CaCd2ZnS4 (calcium cadmium zinc sulfide) (space group R3m), fixed CaCd2ZnSe4 cell / HSE06 (remark: without LO-TO splitting) / ω_max(Γ): 293 cm^-1
anatase (TiO2) / Buckingham (force field) (remark: without LO-TO splitting) / ω_max(Γ): 825 cm^-1; vs measured: highest zone-centre phonon 639 cm⁻¹ (anatase, powder, Raman)
InAl2As3 (indium aluminum arsenide) (space group I-4m2) / r2SCAN (remark: without LO-TO splitting) / ω_max(Γ): 378 cm^-1
SrGa3Si (space group I4mm) / HISS (remark: without LO-TO splitting) / ω_max(Γ): 342 cm^-1
Ga3BP3Sb (space group Amm2) / r2SCAN+D3(BJ) (remark: without LO-TO splitting) / ω_max(Γ): 616 cm^-1
In2GaAl2As5 (indium gallium aluminum arsenide) (space group R3m) / r2SCAN (remark: without LO-TO splitting) / ω_max(Γ): 373 cm^-1
Nb-Pt compound Nb2Pt (space group P4/nmm) / PBEsol (remark: without LO-TO splitting) / ω_max(Γ): 248 cm^-1
SrOBr (space group C2/m), at 3 GPa / HSE06+D3 (remark: without LO-TO splitting) / ω_max(Γ): 908 cm^-1
tetragonal FeSi2 / HSEsol (remark: without LO-TO splitting) / ω_max(Γ): 590 cm^-1
In3AlAs4 (indium aluminum arsenide) (space group P3m1) / r2SCAN (remark: without LO-TO splitting) / ω_max(Γ): 353 cm^-1
Mn-Tl-Sn compound MnTlSn (space group I4mm) / HSE06 (remark: doubtful: it relaxed to a cell whose proportions differ from the given one's by over 8%; without LO-TO splitting) / ω_max(Γ): 136 cm^-1
ZnAl2SeTe3 (space group P1), uniaxially strained by -2.25% along [001] / r2SCAN (remark: without LO-TO splitting) / ω_max(Γ): 351 cm^-1
AuCuSi (gold copper silicide) (space group F-43m) / PBEsol (remark: without LO-TO splitting) / ω_max(Γ): 292 cm^-1
GaAl2B2As5 (space group R3m) / PET-MAD-S 1.6 (machine-learned potential) (remark: without LO-TO splitting) / ω_max(Γ): 656 cm^-1
CdScS2 (cadmium scandium sulfide) (space group R-3m) / PET-OMAD-S (machine-learned potential) (remark: without LO-TO splitting) / ω_max(Γ): 314 cm^-1
In5GaP4Sb2 (space group C222), uniaxially strained by +1% along [010] / SG4 (remark: without LO-TO splitting) / ω_max(Γ): 322 cm^-1
SnSi3 (space group P-4m2), at 2 GPa / GFN1-xTB (tight binding) (remark: without LO-TO splitting) / ω_max(Γ): 477 cm^-1
In3ScAl2Sb6 (indium scandium aluminum antimonide) (space group Pmm2) / PBEsol (remark: without LO-TO splitting) / ω_max(Γ): 301 cm^-1
Bi3SbSe2Te4 (space group R3m), uniaxially strained by -0.75% along [1-100] / rVV10 (remark: without LO-TO splitting) / ω_max(Γ): 160 cm^-1
CrTiCN (space group R3m), at 7.5 GPa / PET-OMat-S (machine-learned potential) (remark: without LO-TO splitting) / ω_max(Γ): 693 cm^-1
W-Mo-Ir-Rh compound WMoIrRh (space group Pmmm) / PBEsol (remark: without LO-TO splitting) / ω_max(Γ): 213 cm^-1
MgCd3S4 (space group P-43m), -0.8% biaxial strain in the (001) plane / PBEsol (remark: without LO-TO splitting) / ω_max(Γ): 335 cm^-1
rock-salt PbSe (space group Fm-3m), -1.2% uniaxial strain along [111] / HSE06 (remark: without LO-TO splitting) / ω_max(Γ): 39 cm^-1; vs measured: unstrained PbSe (Fm-3m): zone-centre TO phonon 5.4 meV (far-infrared reflection)
Re2FeSn3 (space group Cmmm) / r2SCAN (remark: doubtful; without LO-TO splitting) / ω_max(Γ): 253 cm^-1
ZnSiPSb (space group Cc) / r2SCAN (remark: without LO-TO splitting) / ω_max(Γ): 457 cm^-1
CsTe (cesium telluride) (space group Pbam) / r2SCAN (remark: without LO-TO splitting) / ω_max(Γ): 173 cm^-1
In2C3N6 (space group C2/m) / HSE06 (remark: without LO-TO splitting) / ω_max(Γ): 2172 cm^-1
Ni-Al compound NiAl (space group Pmmn) / PBEsol (remark: without LO-TO splitting) / ω_max(Γ): 363 cm^-1
CsKZrF6 (cesium potassium zirconium fluoride) (space group P312) / r2SCAN+D3(BJ) (remark: without LO-TO splitting) / ω_max(Γ): 570 cm^-1
half-Heusler MgPtSb, ε_biax = -1% in the (110) plane / PBEsol (remark: without LO-TO splitting) / ω_max(Γ): 249 cm^-1
Hf-Sn compound Hf3Sn (space group Pm-3n) / PET-OMat-S (machine-learned potential) (remark: without LO-TO splitting) / ω_max(Γ): 202 cm^-1
Hf3TiN (hafnium titanium nitride) (space group Pm-3m) / SevenNet-0 (machine-learned potential) (remark: without LO-TO splitting) / ω_max(Γ): 439 cm^-1